First-principles data

Q: What does HSE12s give for a Se_Cl center in a sheet of Li2HfCl6 (lithium hexachlorohafnate) (site fraction 1/24)?
A: The ionization potential is 7.42 eV.

Task: estimate the hybrid DFT (HSE06) result for a (001) slab of ZrO2 (zirconium(IV) oxide) [C2/m, #12] (d_slab = 13.0 Å).
Answer: ionization potential 9.09 eV

Task: estimate the DFT (LDA) result for a V_Te[0] center (site 2 of 4) in a sheet of ReTe2 (rhenium ditelluride) (36-atom host supercell) (remark: doubtful).
Answer: ionization potential 4.58 eV

Q: What does r²SCAN+rVV10 give for a sheet of SrGe2I6 [C2/m] (1 layer)?
A: The ionization potential is 6.32 eV.

Task: estimate the DFT-PBEsol result for the (110) surface of Ba2AuSb [Fm-3m] (5.7 Å film).
Answer: ionization potential 2.87 eV

In the lab, CaSnO3 (Pnma) shows an ionisation energy of 8.207 eV (film, 17 nm, in situ UPS).
Task: estimate the DFT-PBEsol result for a (10-11) slab of CaSnO3 (calcium metastannate) [R-3, #148] (d_slab = 4.5 Å).
Answer: ionization potential 4.76 eV

Q: What does HSE06+D3(BJ) give for a 2D sheet of W2Mo3S10 [Cm, #8] (1-layer-thick film)?
A: The ionization potential is 6.28 eV.

Q: What does DFT (r2SCAN) give for a V_Te[0] center in a sheet of AlGeTe3 (40-atom host supercell) (remark: doubtful)?
A: The ionization potential is 5.55 eV.

Q: What does r²SCAN+rVV10 give for a 2D sheet of Pb2CdO2I2 [C2/m, #12] (1-layer-thick film)?
A: The ionization potential is 5.89 eV.

Q: What does r²SCAN+D3(BJ)-ATM give for a (010) slab of Ga4BNP4 [Cm, #8] (d_slab = 7.2 Å)?
A: The ionization potential is 5.36 eV.

Q: What does rVV10 give for a 2D sheet of NbSe2Cl2 [P-1, #2] (2 ML)?
A: The ionization potential is 5.32 eV.

Q: What does DFT (r2SCAN) give for a (100) slab of AgSbS2 (silver antimony disulfide) [Pnma, #62] (d_slab = 12.4 Å)?
A: The ionization potential is 5.69 eV.

Q: What does DFT (r2SCAN) give for a V_O[0] center (2-fold site) in a sheet of HfMo2O8 (hafnium molybdate) (33-atom host supercell)?
A: The ionization potential is 6.69 eV.

Q: What does hybrid DFT (HSE06) give for a (110) slab of In6HgTe4 [P-1, #2] (d_slab = 4.0 Å) (remark: doubtful: this k-mesh is coarse for a metal)?
A: The ionization potential is 4.91 eV.

Task: estimate the r²SCAN+D3(BJ) result for a (110) slab of BaVS3 (barium vanadium trisulfide) [C2221, #20] (d_slab = 22.9 Å) (remark: doubtful: the result may have an error that comes from the set-up or the analysis).
Answer: ionization potential 3.80 eV

Task: estimate the DFT-PBEsol result for a (010) slab of BaAgVTe3 [P21/m, #11] (d_slab = 8.5 Å).
Answer: ionization potential 3.86 eV

Q: What does MVS give for a (110) slab of half-Heusler VRuSb (d_slab = 10.6 Å)?
A: The ionization potential is 4.46 eV.

Task: estimate the rVV10 result for a 2D sheet of BiSbSeTe2 [R-3m, #166] (1-layer-thick film) (remark: doubtful).
Answer: ionization potential 5.35 eV

Q: What does hybrid DFT (HSE06) give for a (100) slab of Li2ZnSiS4 [I-4, #82] (d_slab = 13.8 Å)?
A: The ionization potential is 7.01 eV.

Q: What does SOGGA give for a (010) slab of YScIn2N4 [P21/m, #11] (d_slab = 8.3 Å)?
A: The ionization potential is 3.89 eV.

Q: What does HISS give for a sheet of PbZnSeTe (remark: doubtful)?
A: The ionization potential is 6.44 eV.

Q: What does DFT-PBEsol give for a (010) slab of RaAg2SnS4 [I222, #23] (d_slab = 3.6 Å)?
A: The ionization potential is 5.77 eV.

Q: What does hybrid DFT (HSE06) give for a (10-11) slab of AgAsO3 [R-3, #148] (d_slab = 12.4 Å)?
A: The ionization potential is 7.50 eV.

Task: estimate the TASK result for a (001) slab of IrPTe [Pbca, #61] (d_slab = 12.2 Å).
Answer: ionization potential 4.85 eV